crystal & space group & experiment & theory & volume [Å³/atom] \\
\hline
Li2Cu3Zn & R-3m & - & DFT-r2SCAN & 14 \\
ZnBaO2 & No. 63 & ZnBaO2 (P3121): volume = 17.00 Å³/atom (diffraction) & r2SCAN+rVV10 & 15 \\